First-principles data

Calculations on orthorhombic BaPdCd2 in Cmcm with r2SCAN yield a volume of 26.6 Å³ per atom.
With PBEsol, we obtain for cubic ZnIn5S8 in F-43m a volume of 22.4 Å³ per atom.
When Sr2Si (Pnma) is measured, the volume is 33.35 Å³/atom (diffraction). With r²SCAN+rVV10, we obtain for orthorhombic Sr2Si in Pnma a volume of 32.9 Å³ per atom.
With r²SCAN+rVV10, we obtain for tetragonal Ta3Se in P4/nmm a volume of 18.7 Å³ per atom.
Calculations on hexagonal ZrOsGe in P-62m with r2SCAN yield a volume of 16.6 Å³ per atom.
With HSE06, we obtain for tetragonal Hg3BeS4 in I-42m a volume of 22.3 Å³ per atom.
Calculations on monoclinic AcSiSe3 in P21/c with r²SCAN+D4 yield a volume of 27.5 Å³ per atom.
Calculations on cubic yttrium hexaboride in Pm-3m with r2SCAN yield a volume of 9.8 Å³ per atom.